Simulation summary

When CSi7 (Pm, #6) is calculated with GGA-PBE, the density is 2.459 g/cm^3, the mean NN distance is 2.148 angstrom, the unit cell dimension a is 6.065 angstrom, the length of lattice vector b is 3.645 angstrom, the c-axis length is 6.372 angstrom and the β angle of the conventional unit cell is 90.42 degrees. When an atomically thin sheet of AlBAs2 is calculated with RPBE+D3, the E_vac − E_CBM is 3.8 eV. We ran PET-OMat-S (machine-learned potential) on ScFe6Ge6 (P6/mmm) and found that its volume per atom is 14 Å³/atom. Measurements on it find a volume of 13.66 Å³/atom (diffraction). We ran GGA-PBEsol on GeSiN2O (Cc, #9) ((001) in-plane biaxial strain of +0.5%) and found that its ΔE vs. the undeformed cell is 0.477 meV/atom and its mean biaxial stress (tension positive) is 1.331 GPa.